When cebaite Ba$_{3}$Ce$_{2}$(CO$_{3}$)$_{5}$F$_{2}$ is calculated with r2SCAN+U, the mean Bader basin volume (Ba) is 23.6 Å³, the mean Bader basin volume (Ce) is 16.8 Å³, the mean Bader basin volume (C) is 3.1 Å³, the mean Bader basin volume (O) is 13.9 Å³ and the mean Bader basin volume (F) is 14.9 Å³. When MgAsS3 (C2/m) is calculated with r2SCAN+rVV10, the hole density of states mass is 4.5 m_e, the effective density of valence states at 300 K is 2.4e+20 per cm³ and the distance to the next valence band is 0.02 eV. We ran r2SCAN+rVV10 shifted to the HSE06 gap on Cs3 Pa1 S8 Tm3 (R$\bar{3}$m, No. 166) (remark: 4f levels left out) and found that its calculated onset above band gap is 0.40 eV, its onset of direct absorption at 10 per μm is 4.64 eV, its direct absorption at 589 nm is 0.91 per μm and its efficiency of an ideal solar cell 0.5 μm thick by direct absorption is 13.6 %. We ran r2SCAN+U on Fe2 O7 Zn3 (Cmc2$_{1}$, No. 36) and found that its bulk over shear modulus is 2.49, its longitudinal sound speed is 6.73 km/s, its transverse sound speed is 3.45 km/s, its mean sound speed is 3.86 km/s, its Debye temperature is 535 K and its minimum lattice thermal conductivity is 1.6 W/(m K). When KAsClF3 (P-1) is calculated with r²SCAN, the distance to the next valence band is 0.10 eV. In experiments on Cs2 Mn1 Sn1 Te4 (Fddd), the volume is 41.67 Å³/atom (diffraction). When Cs2 Mn1 Sn1 Te4 (Fddd, No. 70) is calculated with r2SCAN+rVV10, the volume is 41.0 Å³ per atom. We ran r²SCAN on Cs2 Cu1 H4 Li1 (Fddd, No. 70) and found that its energy above hull is 0.0 meV/atom, its cohesive energy is 2.32 eV/atom and its density is 3.56 g/cm³. We ran r²SCAN on Cd4 Ge5 H1 Li1 O15 (P$\bar{1}$, No. 2) and found that its elastic constant (C11) is 144 GPa, its elastic constant (C12) is 60.8 GPa, its elastic constant (C13) is 55.7 GPa, its elastic constant (C22) is 146 GPa, its elastic constant (C23) is 71.2 GPa and its elastic constant (C33) is 155 GPa. When SnMo$_{6}$S$_{8}$ Chevrel phase is calculated with r²SCAN, the reflectance (450 nm) is 42 %, the reflectance (550 nm) is 42 %, the reflectance (633 nm) is 42 % and the reflectance (650 nm) is 42 %. We ran r2SCAN+U on Cu2FeScO4 (P-3m1) and found that its net magnetic moment is 0.00 μB per atom. We ran r²SCAN on Au3 Pd4 Ta1 (C2/m, No. 12) and found that its mean Bader basin volume (Ta) is 12.9 Å³, its mean Bader basin volume (Pd) is 15.5 Å³ and its mean Bader basin volume (Au) is 17.7 Å³. We ran r2SCAN+rVV10 on C$_{15}$H$_{14}$O$_{2}$ (P$\bar{1}$, No. 2) and found that its distance to the next valence band is 0.05 eV. We ran r²SCAN on Au1 Zn6 Zr2 (P$\bar{3}$m1, No. 164) and found that its electrons per atom (filled shells, Zr 4d) is 3.6, its band centre from the Fermi level (filled shells, Zr 4d) is -1.69 eV, its electrons per atom (filled shells, Au 5d) is 9.7, its band centre from the Fermi level (filled shells, Au 5d) is -5.32 eV, its electrons per atom (filled shells, Zn 3d) is 10 and its band centre from the Fermi level (filled shells, Zn 3d) is -7.58 eV. We ran r²SCAN on Mo5 Nb7 (Cmmm, No. 65) and found that its interband ε2 (0.5 eV) is 63, its interband ε2 (0.75 eV) is 40, its interband ε2 (1 eV) is 30, its interband ε2 (1.25 eV) is 26, its interband ε2 (1.5 eV) is 27 and its interband ε2 (2 eV) is 26. When Hf6SnSb2 (P-62m) is calculated with r²SCAN, the plasma frequency is 1.59 eV, the rms Fermi velocity is 2.74 ×10⁵ m/s, the resistivity times mean free path is 58.9 ×10⁻¹⁶ Ω m², the lowest plasma frequency is 1.57 eV, the highest plasma frequency is 1.65 eV and the resistivity times mean free path along best axis is 57.7 ×10⁻¹⁶ Ω m². When C$_{8}$H$_{24}$Cu$_{5}$N$_{34}$ (P$\bar{1}$, No. 2) is calculated with r2SCAN+rVV10, the energy above hull is 376 meV/atom, the cohesive energy is 4.06 eV/atom and the density is 2.14 g/cm³. When C$_{2}$H$_{6}$ONCl (P2$_{1}$/m, No. 11) is calculated with r2SCAN+rVV10, the electron density of states mass is 5.3 m_e, the effective density of conduction states at 300 K is 3.1e+20 per cm³, the distance to the next conduction band is 0.04 eV, the hole mass is 4.2 m_e, the hole density of states mass is 4.7 m_e and the effective density of valence states at 300 K is 2.6e+20 per cm³. When Cl1 F2 In1 (P4$_{2}$/mnm, No. 136) is calculated with r²SCAN, the formation energy is -2.33 eV per atom. When Al1 Ce1 Pd2 (Pnma, No. 62) is calculated with r²SCAN, the mean Bader basin volume (Ce) is 20.6 Å³, the mean Bader basin volume (Pd) is 23.9 Å³ and the mean Bader basin volume (Al) is 9.4 Å³. When Ag2 Co2 Y5 (P$\bar{1}$, No. 2) is calculated with r²SCAN, the electrons per atom (filled shells, Y 4d) is 2.1, the band centre from the Fermi level (filled shells, Y 4d) is -1.60 eV, the electrons per atom (filled shells, Co 3d) is 7.9, the band centre from the Fermi level (filled shells, Co 3d) is -1.89 eV, the electrons per atom (filled shells, Ag 4d) is 9.7 and the band centre from the Fermi level (filled shells, Ag 4d) is -5.26 eV. When Cd3 Cs2 Te4 (Ibam, No. 72) is calculated with r2SCAN+rVV10, the mean Bader basin volume (Cs) is 40.1 Å³, the mean Bader basin volume (Cd) is 23.6 Å³ and the mean Bader basin volume (Te) is 47.6 Å³. We ran HSE on Ag5 B1 S4 (Pmmn, No. 59) and found that its calculated least direct gap is 0.43 eV, its calculated band gap with spin-orbit coupling is 0.43 eV and its calculated least direct gap with spin-orbit coupling is 0.43 eV. When Fr1 I2 Tl1 (R$\bar{3}$m, No. 166) is calculated with r2SCAN+rVV10, the mean Bader charge (Fr) is 0.81 e, the mean Bader charge (Tl) is 0.61 e and the mean Bader charge (I) is -0.71 e. When Ag1 Pd2 Y2 (P4/mbm, No. 127) is calculated with r²SCAN, the plasma frequency is 3.81 eV, the rms Fermi velocity is 4.51 ×10⁵ m/s, the resistivity times mean free path is 17.5 ×10⁻¹⁶ Ω m², the lowest plasma frequency is 3.79 eV, the highest plasma frequency is 3.84 eV and the resistivity times mean free path along best axis is 16.1 ×10⁻¹⁶ Ω m².